Calculated properties

## SrCaNi2Sn2Ge4 in Aem2, 2 + 2 superlattice
WC results
remark: doubtful: it includes the strain energy of another functional's geometry
formation enthalpy: -0.45 eV per atom

## trigonal SrPb2 in #164
RPA@r2SCAN results
formation enthalpy: -0.41 eV per atom

## orthorhombic CrWB8 in #31, SL with (m, n) = (2, 2)
DFT (r2SCAN) results
formation enthalpy: -0.17 eV per atom

## orthorhombic Mg2RuIrZn2 in #38, SL with (m, n) = (1, 1)
DFT-PBEsol results
formation enthalpy: -0.13 eV per atom

## orthorhombic LaAuInGa2 in #44
optPBE-vdW results
remark: doubtful: it includes the strain energy of another functional's geometry
formation enthalpy: -0.57 eV per atom

## monoclinic Sc3BiSbTe in #13, SL with (m, n) = (2, 2)
hybrid DFT (HSE06) results
formation enthalpy: -1.11 eV per atom

## rhombohedral Hf3Nb3Si2 in #148, SL with (m, n) = (2, 2)
MACE-MPA-0 (machine-learned potential) results
formation enthalpy: -0.37 eV per atom

## TiPtSi in Pnma
PET-OMat-S (machine-learned potential) results
formation enthalpy: -1.00 eV per atom

## monoclinic Hf2V4AsP in #12, SL with (m, n) = (2, 2)
DFT (r2SCAN) results
formation enthalpy: -0.72 eV per atom

## hexagonal Cu3Ir in #194
DFT-PBEsol results
formation enthalpy: 0.16 eV per atom

## Cu3Sn in P63/mmc
hybrid DFT (HSE06) results
remark: doubtful: it includes the strain energy of another functional's geometry
formation enthalpy: -0.05 eV per atom
measured: Cu3Sn (ε): formation enthalpy = -31 kJ/mol (298 K)

## TiMoSe2Te2 in P3m1
rev-vdW-DF2 results
formation enthalpy: -0.63 eV per atom

## BaNiRuGe2 in I-4m2
TM results
remark: doubtful: it includes the strain energy of another functional's geometry
formation enthalpy: -0.48 eV per atom

## trigonal YHf2C3 in #164
RPA@r2SCAN results
formation enthalpy: -0.74 eV per atom

## tetragonal Mn2Mo2Fe in #83, SL with (m, n) = (1, 1)
DFT (r2SCAN) results
remark: doubtful: it includes the strain energy of another functional's geometry
formation enthalpy: 0.25 eV per atom

## monoclinic Sr2Fe2As2N in #12
hybrid DFT (HSE06) results
remark: doubtful: it includes the strain energy of another functional's geometry
formation enthalpy: -0.25 eV per atom

## tetragonal SnWO4 in #109
revTPSS results
remark: doubtful: it includes the strain energy of another functional's geometry
formation enthalpy: -1.66 eV per atom
measured: SnWO4 (phase not stated): formation enthalpy = -1163 kJ/mol (298 K)

## trigonal SrAt2 in #164
r2SCAN+D3(BJ) results
formation enthalpy: -1.96 eV per atom

## chalcopyrite CuBS2
SevenNet-0+D3(BJ) (machine-learned potential) results
formation enthalpy: -0.46 eV per atom

## HfPdRuCu in P4/mmm, 1 + 1 superlattice
DFT-PBEsol results
formation enthalpy: -0.49 eV per atom

## tetragonal Bi2TaVO8 in #119, SL with (m, n) = (1, 1)
DFT (LDA) results
remark: doubtful: it includes the strain energy of another functional's geometry
formation enthalpy: -2.33 eV per atom

## reidite (ZrSiO4) in #88
SCAN results
remark: doubtful: it includes the strain energy of another functional's geometry
formation enthalpy: -3.45 eV per atom
measured: ZrSiO4 (phase not stated): formation enthalpy = -2033.4 kJ/mol (298 K)

## SrMgNi2Si2 in P-3m1
SevenNet-0 (machine-learned potential) results
formation enthalpy: -0.50 eV per atom

## TaNbRu2Co2Al2 in P-4m2, 1 + 1 superlattice
SOGGA results
formation enthalpy: -0.49 eV per atom

## tetragonal MoWFe2Pt4 in #123, SL with (m, n) = (1, 1)
AM05 results
remark: doubtful: it includes the strain energy of another functional's geometry
formation enthalpy: -0.25 eV per atom

## monoclinic Nb2SnSiAs2 in #11, SL with (m, n) = (2, 2)
DFT-PBEsol results
formation enthalpy: -0.41 eV per atom

## A15 Nb3Pt in #223
DFT-PBEsol results
formation enthalpy: -0.43 eV per atom

## Pd2AgAl in P4/mmm
RPA@r2SCAN results
formation enthalpy: -0.64 eV per atom

## tetragonal PtCo4 in #87
DFT (r2SCAN) results
remark: doubtful: it includes the strain energy of another functional's geometry
formation enthalpy: -0.05 eV per atom

## LuSe2 in P4/nmm
MS0 results
remark: doubtful: it includes the strain energy of another functional's geometry
formation enthalpy: -1.48 eV per atom

## Ta2Zn3Pt3 in Pmc21, 2 + 2 superlattice
DFT-PBEsol results
formation enthalpy: -0.31 eV per atom

## B2 RhGa in #221
DFT (r2SCAN) results
formation enthalpy: -0.73 eV per atom
measured: formation enthalpy = -146.4 kJ/mol (powder, high-temperature direct synthesis calorimetry)